DFT (PBEsol) run on GaSe, sheet finished: E_vac − E_CBM = 3.79 eV
MACE-MPA-0 (machine-learned potential) run on hexagonal CrSn2 (No. 181) (remark: not the ground state) finished: formation energy from the elements = 0.33 eV per atom
SevenNet-0 (machine-learned potential) run on 10H-SiC (P3m1), -1% uniaxial strain along [0001] finished: E_strain = 1.271 meV/atom, uniaxial normal stress (compression negative) = -3.891 GPa
DFT (PBE) run on cubic TiRu (No. 221), same cell size and shape as TiFe finished: N(E) within ~0.2 eV of EF = 0.263 states/eV per atom, average vF = 7.618 10⁵ m/s
PET-OMat-S (machine-learned potential) run on CdZnS2 (P3m1) finished: modulus of rigidity (Hill average) = 23.35 GPa, Young's modulus (Voigt–Reuss–Hill average) = 61.87 GPa, single-crystal elastic constant C11 = 87.78 GPa, single-crystal elastic constant C12 = 44.17 GPa, single-crystal elastic constant C13 = 38.95 GPa, single-crystal elastic constant C33 = 111.6 GPa
PBEsol+D3(BJ) run on wurtzite CdSe, uniaxially strained by +0.5% along [0001] finished: E_strain = 0.123 meV/atom, uniaxial normal stress (compression negative) = 0.285 GPa
PET-OMat-S (machine-learned potential) run on SrMg2SnH8 (P-3m1) finished: lowest Γ-point phonon frequency excluding acoustic modes (imaginary reported as negative) = -306.9 1/cm
PET-OMat-S (machine-learned potential) run on rhombohedral Li2TaAsO6 (No. 148) finished: mean atomic volume = 9.9 A^3/atom
HSE06@PBE run on beta-BiI (C2/m), -0.5% biaxial strain in the (100) plane finished: calculated band-gap energy = 1.19 eV [measured: unstrained BiI (C2/m): band gap = 0.09 eV (ARPES)]
GFN1-xTB (tight binding) run on SnGe3 (P63mc) finished: mean atomic volume = 26.1 A^3/atom
MACE-MPA-0 (machine-learned potential) run on trigonal PbSiCSn (No. 156) (remark: without LO-TO splitting) finished: top zone-centre optical mode = 607 1/cm
r2SCAN meta-GGA run on RbV2O5 (Pmmn) finished: lattice constant a = 3.682 Å, b lattice parameter = 11.06 Å, unit-cell parameter c = 6.090 Å, ρ_calc = 3.579 g/cc, average nearest-neighbor distance = 1.880 Å
DFT (PBEsol) run on Ba2SrTi3O9 (Pm) finished: mean atomic volume = 12.5 A^3/atom
DFT (PBE) run on Ge3Si (P3m1), -2.4% uniaxial strain along [1-100] finished: E_strain = 5.364 meV/atom, uniaxial normal stress (compression negative) = -3.092 GPa
CHGNet 0.3.0 (machine-learned potential) run on rhombohedral CaSnO3 (No. 160) finished: mean atomic volume = 13.7 A^3/atom [measured: CaSnO3 (Pm-3m): volume = 10.97 Å³/atom (diffraction)]
DFT (PBE) run on berlinite AlPO4 (P3121), +2% biaxial strain in the (0001) plane finished: strain perpendicular to the (0001) plane = -0.578 %
DFT (PBE) run on tetragonal CoNiSi4 (No. 123) finished: ρ_calc = 4.895 g/cc, average nearest-neighbor distance = 2.322 Å
DFT (PBEsol) run on K3Sb (P63/mmc) finished: calculated direct gap Eg,dir = 0.454 eV [measured: band gap = 1.1 eV (hexagonal, n-type photocathode)]
DFT-LDA run on monoclinic TaMo3N4 (No. 10), uniaxially strained by +0.75% along [001] finished: calculated band-gap energy = 0.00 eV
DFT (PBE) run on monoclinic SnGeSi2O8 (No. 10), uniaxially strained by +1% along [010] finished: d_max from Sn to its first coordination shell = 2.102 Å, average lateral strain = -0.319 %
PET-MAD-S 1.6 (machine-learned potential) run on hexagonal W2MoN3 (No. 187), (0001) in-plane biaxial strain of -1% finished: E_strain = 3.461 meV/atom, direction-averaged in-plane stress σip (positive for tension) = -5.752 GPa
PET-MAD-S 1.6 (machine-learned potential) run on monoclinic In4NSb3 (No. 8) finished: mean atomic volume = 29.0 A^3/atom
GFN1-xTB (tight binding) run on Nb2SnMoS8, 2D sheet, uniaxial strain of +3.2% parallel to the shortest primitive vector, no Poisson relaxation finished: E_strain = 5.842 meV/atom, uniaxial stress (tension positive) = 1.903 N/m
WC run on monoclinic HfTi3O8 (No. 8), (001) in-plane biaxial strain of -2.4% (remark: doubtful) finished: electron band mass = 2.13 m0